Calculated properties

Within DD-r2SCANH, 4H-SiC (No. 186) is found to have a calculated electronic band gap of 3.50 eV. In experiments on it, the band gap is 3.2 eV (4H, 298 K). Y2BiTaO7 (C2221) was studied in DFT (PBEsol), where its calculated electronic band gap equals 2.96 eV. Lu4Ba3O9 (No. 155) was studied in HSE06 hybrid DFT, where its calculated electronic band gap equals 4.77 eV. Experimentally, Lu4Ba3O9 (R3) has a band gap of 5.64 eV (powder, diffuse reflectance). Within r2SCAN+U, V2Mg15O18 (No. 12) is found to have a calculated electronic band gap of 1.60 eV. Within HSEsol, NaLi6Pb8Cl24 (C2) is found to have a calculated electronic band gap of 1.42 eV. Li6CdGe3Te2Se4S4 (P1) was studied in HSE06 hybrid DFT, where its calculated electronic band gap equals 2.12 eV. Within HSE06 hybrid DFT, Al5ZnTiAs7 (No. 1) is found to have a calculated electronic band gap of 1.74 eV. Within r2SCAN meta-GGA, Nb32CrBa3O56 (No. 6) is found to have a calculated electronic band gap of 0.29 eV. HfSr2GeO6 (No. 87) was studied in G0W0 with spin-orbit coupling, where its calculated electronic band gap equals 7.06 eV. Within HSE06 hybrid DFT, CuAg2PO4 (No. 1) is found to have a calculated electronic band gap of 1.63 eV. Within DD-r2SCANH with spin-orbit coupling, CdMgCuTlS4 (No. 82) is found to have a calculated electronic band gap of 1.14 eV. PbPtY (No. 189) was studied in DFT (PBEsol), where its calculated electronic band gap equals 0.00 eV. Within HSE06 hybrid DFT, PbBaS2 (No. 14) is found to have a calculated electronic band gap of 2.16 eV. Within HSE06 hybrid DFT, Al2GeSb2SiO12 (No. 35) is found to have a calculated electronic band gap of 4.27 eV. Within HSE06 hybrid DFT, Be4ZnTe5 (No. 82) is found to have a calculated electronic band gap of 2.77 eV. Li3NbO4 (Pnma) was studied in r2SCAN meta-GGA, where its calculated electronic band gap equals 5.86 eV. AgCuCdInS4 (I-4) was studied in r2SCAN meta-GGA, where its calculated electronic band gap equals 0.00 eV. Al2SrTe2SeS (No. 160) was studied in HSE06 hybrid DFT, where its calculated electronic band gap equals 2.54 eV. Ti8SrBa7O24 (No. 107) was studied in HSE06 hybrid DFT, where its calculated electronic band gap equals 3.32 eV. Within HSE06 hybrid DFT, V7TaTi6S26 (No. 147) is found to have a calculated electronic band gap of 0.68 eV. ScAuO2 (No. 166) was studied in G0W0 with spin-orbit coupling, where its calculated electronic band gap equals 3.19 eV. TiMg4N4 (No. 63) was studied in HSE06 hybrid DFT, where its calculated electronic band gap equals 3.11 eV. Within HSE06 hybrid DFT, Hf2Lu2O7 (No. 40) is found to have a calculated electronic band gap of 5.29 eV. Within evGW0, Sn2GeO6 (P42/mnm) is found to have a calculated electronic band gap of 3.75 eV.